Computed values

compound & space group & case & functional & remark & result & experimental value \\
\hline
Ti$_3$CrN$_4$ & R$\bar{3}$m & - & DFT (PBEsol) & - & frequency of the lowest Γ-point optical mode (negative values denote imaginary frequencies) 166.9 cm⁻¹ & - \\
ordered In$_{0.4}$Ga$_{0.6}$As$_{0.6}$Sb$_{0.4}$ & Cm & Te at the As position (site 1 of 3), on 1 of 9 sublattice sites & r2SCAN meta-GGA & doubtful & substitutional energy 0.30 eV & - \\
CoCu$_4$ (0001) & R$\bar{3}$m & d$_{slab}$ = 10.3 Å & r2SCAN meta-GGA & - & surface energy 1.53 J m⁻² & - \\
rock-salt plutonium monobismuthide (110) & - & d$_{slab}$ = 8.9 Å & DFT (PBEsol) & not the ground state & average nearest-neighbour interatomic distance 3.137 Å; extent of the slab's atomic coordinates along the surface normal 7.090 Å; minimum distance between any two atoms 3.104 Å & - \\
SrPuO$_4$ & R$\bar{3}$m & - & DFT (PBEsol) & - & cell length a 3.890 Å; unit-cell edge length c 18.19 Å; volumetric mass density 8.268 g/cc; average nearest-neighbour interatomic distance 2.154 Å; minimum distance between any two atoms 1.946 Å & density = 7.72 g/cm³ (rhombohedral) \\
PtPdNi$_2$Si$_3$Ge & Pm & - & r2SCAN meta-GGA & - & D(E) averaged from about 0.4 eV below to about 0.4 eV above E$_F$ 0.294 states/eV per atom; excess enthalpy over a mechanical mixture of Pm PtPdNi$_2$Ge$_4$ and Pm PtPdNi$_2$Si$_4$ 1.984 meV atom⁻¹ & - \\
ZnMnAsO & P4mm & neutral missing O atom, periodic cell with 32 atoms & PBEsol+DMFT & - & largest screened d-shell local moment in the paramagnetic phase 4.666 μ_B; largest instantaneous d-electron local moment 4.700 μ_B & - \\
SrCa$_2$YSe$_4$ & P2/m & - & mBEEF & - & D(E) averaged from about 0.4 eV below to about 0.4 eV above E$_F$ 0.275 states/eV per atom & - \\
Si$_4$CSnGe$_2$ & Cm & - & DFT-LDA & doubtful: it includes the strain energy of another functional's geometry & excess enthalpy over a mechanical mixture of Cm Si$_4$CGe$_3$ and Cm Si$_4$CSn$_3$ 86.30 meV atom⁻¹ & - \\
MgZn2O3 & P-3m1 & (10-10) surface, 7.8 Å film & r2SCAN meta-GGA & - & valence band maximum below the vacuum level 6.26 eV & - \\
In$_4$Sn$_5$ (010) & C2/m & d$_{slab}$ = 9.6 Å & r2SCAN+SOC & doubtful: it includes the strain energy of another functional's geometry & surface energy 0.36 J m⁻² & - \\
PbCo2F6 & P-31m & neutral Pb-on-Co antisite, 27-atom cell & r2SCAN meta-GGA & - & cell spin magnetic moment 15 μ_B; largest local magnetic moment (spin contribution) 2.680 μ_B & - \\
BaAgBiTe$_3$ & P2$_1$/m & Se at the Te position (6-fold site), with 4.17% selenium & DD-RSH-CAM & - & calculated maximum gap around the Fermi energy 1.494 eV; calculated E$_{LUMO}$ − E$_{HOMO}$ 1.494 eV & - \\
Ti$_3$GaC & Cmmm & neutral missing Ga atom, 30-atom cell, chemical potentials of the pure elements & AM05 & doubtful: it includes the strain energy of another functional's geometry & E$_f$ 3.90 eV & - \\
La$_3$Ti$_4$O$_{12}$ & Amm2 & neutral missing O atom (site 4 of 5), periodic cell with 38 atoms & DFT (PBEsol) & - & D(E) averaged from about 0.4 eV below to about 0.4 eV above E$_F$ 0.332 states/eV per atom & - \\
V5W4Cr & P4/mmm & (110) surface, 8.5 Å film & DFT (PBEsol) & - & D(E) averaged from about 0.2 eV below to about 0.2 eV above E$_F$ 0.946 states/eV per atom & - \\
LaAu$_4$AgGa$_2$ (11$\bar{2}$0) & R$\bar{3}$m & d$_{slab}$ = 4.4 Å & DFT (PBEsol) & doubtful & D(E) averaged from about 0.2 eV below to about 0.2 eV above E$_F$ 0.678 states/eV per atom & - \\
CuHg$_3$Co$_4$S$_8$ & R$\bar{3}$m & - & BEEF-vdW & doubtful: it includes the strain energy of another functional's geometry & enthalpy of formation -0.20 eV atom⁻¹ & - \\
LiPtSn & F$\bar{4}$3m & - & LDA+SOC & - & calculated VBM–CBM gap 0.00 eV & - \\
FrNa$_2$P & Pmmn & - & PET-MAD-S 1.6 (machine-learned potential) & - & enthalpy of formation -0.38 eV atom⁻¹ & - \\
MoNiP & P$\bar{6}$2m & - & MACE-MPA-0 (machine-learned potential) & - & cell volume per atom 12.0 Å³ per atom & volume = 12.24 Å³/atom (diffraction) \\
Pd3Cu3In2 & Pmmm & - & HSE06 hybrid DFT & - & D(E) averaged from about 0.4 eV below to about 0.4 eV above E$_F$ 0.258 states/eV per atom & - \\
cubic Al4Mn3YO12 & Im-3 & - & r2SCAN+rVV10 & not the ground state & enthalpy of formation -3.01 eV atom⁻¹ & - \\
Co$_3$AgCu$_3$ & R3m & - & DFT (PBEsol) & - & frequency of the lowest Γ-point optical mode (negative values denote imaginary frequencies) 46.15 cm⁻¹ & - \\
CoGa$_3$ (100) & P4$_2$/mnm & d$_{slab}$ = 12.4 Å & MS2 & - & D(E) averaged from about 0.2 eV below to about 0.2 eV above E$_F$ 0.509 states/eV per atom & - \\
AlTiTaO$_6$ & P4$_2$nm & neutral antisite Ta on the Al sublattice, 36-atom cell, chemical potentials of the pure elements & TM & doubtful: it includes the strain energy of another functional's geometry & E$_f$ 2.46 eV & - \\
Mg$_2$RhCoSb$_2$ & C2/c & - & r2SCAN meta-GGA & - & D(E) averaged from about 0.4 eV below to about 0.4 eV above E$_F$ 0.439 states/eV per atom; spin polarisation near the Fermi level 4.44 %; largest local magnetic moment (spin contribution) 1.189 μ_B & - \\
Sr$_2$Ga$_6$Al$_7$Si & P1 & middle dopant pair & HSE06 hybrid DFT & doubtful: it includes the strain energy of another functional's geometry & energy change ΔE on forming the pair from isolated defects -0.096 eV & - \\
IrAuSn4 & P4/mmm & (101) surface, 3.8 Å film & r2SCAN+SOC & - & workfunction 4.34 eV & - \\
K$_2$AgVSe$_4$ & Fddd & - & PET-OMat-S (machine-learned potential) & - & cell volume per atom 30.2 Å³ per atom & volume = 28.67 Å³/atom (diffraction) \\
NdIrInGa$_4$ & P4/mmm & - & r2SCAN meta-GGA & - & net magnetic moment μ 0.45 μB/atom & - \\
Ni$_2$CuIn & I4/mmm & - & DFT (PBEsol) & - & Debye temperature (elastic) 357.8 K & - \\